{"formula": "Ta2VSi6", "sg": "C222", "xc": "MACE-MPA-0 (machine-learned potential)", "Voigt–Reuss–Hill shear modulus [GPa]": 156.7, "Young's modulus (Voigt–Reuss–Hill average) [GPa]": 382.0}
{"formula": "Mo2Co", "sg": "Fm-3m", "xc": "PBEsol", "remark": "not the ground state", "average DOS within approximately ±0.2 eV of the Fermi level [states/eV per atom]": 1.375, "⟨vF⟩ [10⁵ m/s]": 3.212}
{"formula": "ThCr2Si2-type LaCo2P2", "sg": "I4/mmm", "case": "+3% biaxial strain in the (110) plane, other dimensions held", "xc": "SevenNet-l3i5 (machine-learned potential)", "energy difference ΔE with respect to the unstrained lattice [meV atom⁻¹]": 22.09, "average of the two in-plane principal stresses (tension taken as positive) [GPa]": 6.872}
{"formula": "Ga2ScInO6", "sg": "R3", "case": "-1% biaxial strain parallel to (0001)", "xc": "r2SCAN", "energy difference ΔE with respect to the unstrained lattice [meV atom⁻¹]": 2.895, "average of the two in-plane principal stresses (tension taken as positive) [GPa]": -4.253}
{"formula": "Mg2CdO3", "sg": "Immm", "xc": "PBEsol", "unit-cell parameter a [Å]": 3.086, "unit-cell parameter b [Å]": 4.447, "c-axis lattice parameter [Å]": 9.378, "theoretical density [g/cm3]": 5.394, "nearest-neighbor distance averaged over all atoms [Å]": 2.115, "min. Cd–1NN distance [Å]": 2.224}
{"formula": "Si7C3", "sg": "Imm2", "case": "under 16 GPa pressure", "xc": "LDA", "average DOS within approximately ±0.2 eV of the Fermi level [states/eV per atom]": 0.255}
{"formula": "PdNiTe4", "sg": "P2/m", "case": "-3% biaxial strain in the (001) plane", "xc": "PBE+D3(BJ)", "maximum distance from Pd to its first-shell neighbors [Å]": 2.708, "strain perpendicular to the (001) plane [%]": 2.700}
{"formula": "BiNbO4", "sg": "P-4m2", "xc": "PBE", "remark": "doubtful: it includes the strain energy of another functional's geometry", "heat of formation [eV atom⁻¹]": -1.9}
{"formula": "Ga3B3N5Sb", "sg": "P3m1", "xc": "LDA", "average DOS within approximately ±0.4 eV of the Fermi level [states/eV per atom]": 0.092}
{"formula": "ZnP4", "sg": "P21/c", "xc": "LDA", "heat of formation [eV atom⁻¹]": -0.1}
{"formula": "BaSrTiSnO6", "sg": "Pmm2", "xc": "MACE-MPA-0 (machine-learned potential)", "heat of formation [eV atom⁻¹]": -2.8}
{"formula": "cubic GeTe", "xc": "HSE06", "theoretical minimum vertical band gap [eV]": 0.354}
{"formula": "B1 PbTe", "case": "-2% [001] uniaxial strain", "xc": "PBE", "atomic volume [Å³ per atom]": 35, "expt.": "unstrained PbTe (Fm-3m): volume 33.36 Å³/atom (120 K, diffraction)"}
{"formula": "Ti3S4Se2", "sg": "P-3m1", "xc": "rVV10", "theoretical density [g/cm3]": 3.849, "nearest-neighbor distance averaged over all atoms [Å]": 2.471, "unit-cell parameter a [Å]": 3.484, "c-axis lattice parameter [Å]": 17.64, "average distance from the Ti site to its 6 nearest neighbors [Å]": 2.491}
{"formula": "cubic BaZrO3", "sg": "Pm-3m", "case": "+0.8% [111] uniaxial strain", "xc": "PBE0@PBE", "theoretical minimum vertical band gap [eV]": 5.971, "expt.": "unstrained BaZrO3 (cubic perovskite, Pm-3m): smallest direct gap 4.86 eV (UV-visible transmittance)"}
{"formula": "RhCo6Ni5", "sg": "P3m1", "case": "-0.8% [0001] uniaxial strain", "xc": "MACE-MPA-0 (machine-learned potential)", "energy difference ΔE with respect to the unstrained lattice [meV atom⁻¹]": 0.719, "longitudinal stress in uniaxial tension (+) or compression (−) [GPa]": -2.559}
{"formula": "SiO2", "sg": "Ima2", "xc": "non-SCC DFTB (tight binding)", "atomic volume [Å³ per atom]": 17, "expt.": "SiO2 (P3221): volume 13.03 Å³/atom (diffraction)"}
{"formula": "Co2Pt2PdNi", "sg": "C2/m", "case": "under 6 GPa pressure", "xc": "EAM (force field)", "atomic volume [Å³ per atom]": 13}
{"formula": "AgIn4AuSn4", "sg": "C2", "xc": "PBEsol", "average distance from the Ag site to its 8 nearest neighbors [Å]": 2.849}
{"formula": "GaSc3N4", "sg": "P-43m", "xc": "PBEsol", "theoretical band gap Eg [eV]": 1.9}
{"formula": "PbClBr", "sg": "P4/nmm", "xc": "LDA", "lowest optical phonon frequency at Γ (imaginary shown as negative) [cm⁻¹]": 33.66, "mean high-frequency relative permittivity": 5.515, "polarization-averaged long-wavelength refractive index": 2.349}
{"formula": "Ga4TeSe3", "sg": "P3m1", "xc": "HSE06@PBE", "theoretical minimum vertical band gap [eV]": 1.094}
{"formula": "VHI", "sg": "P63/mmc", "xc": "MACE-MPA-0 (machine-learned potential)", "bulk modulus [GPa]": 30}
{"formula": "C14 ZrMn2", "sg": "P63/mmc", "case": "+0.75% uniaxial strain along [11-20]", "xc": "PBEsol", "atomic volume [Å³ per atom]": 14}
{"formula": "SnZn4S5", "sg": "I-4m2", "xc": "PBE", "remark": "doubtful", "orientationally averaged effective hole mass (harmonic average) [m₀]": 1.625}
{"formula": "CdZnSe2", "sg": "P3m1", "case": "+1.5% [0001] uniaxial strain", "xc": "PBE0@PBE", "theoretical band gap Eg [eV]": 2.3, "expt.": "unstrained CdZnSe2 (alloy, F-43m): band gap 2.1 eV (experimental value quoted from Adachi's 2009 compilation)"}
{"formula": "AuPd2", "sg": "P-3m1", "xc": "PBEsol", "N(EF) [states/eV per atom]": 1.537, "⟨vF⟩ [10⁵ m/s]": 2.836}
{"formula": "Sr2BiNbO6", "sg": "Pmm2", "xc": "MACE-MPA-0 (machine-learned potential)", "remark": "without LO-TO splitting", "ω_max(Γ) [cm⁻¹]": 701}
{"formula": "B20 CoSi", "sg": "P213", "case": "-3% uniaxial strain along [001]", "xc": "PBEsol", "atomic volume [Å³ per atom]": 11}
{"formula": "Gd2LaRu8C6", "sg": "Fmmm", "xc": "PBE+U", "unit-cell parameter a [Å]": 5.479, "unit-cell parameter b [Å]": 9.806, "c-axis lattice parameter [Å]": 16.70}
{"formula": "KI", "sg": "P63/mmc", "case": "at 2 GPa", "xc": "PBE", "remark": "without LO-TO splitting", "ω_max(Γ) [cm⁻¹]": 156, "expt.": "KI (Fm-3m): highest zone-centre phonon 101 cm⁻¹ (film, far-infrared transmission)"}
{"formula": "MnZrO3", "sg": "R-3", "case": "+1.6% [1-100] uniaxial strain", "xc": "PBEsol", "remark": "doubtful", "electron effective mass m* [m₀]": 2.35}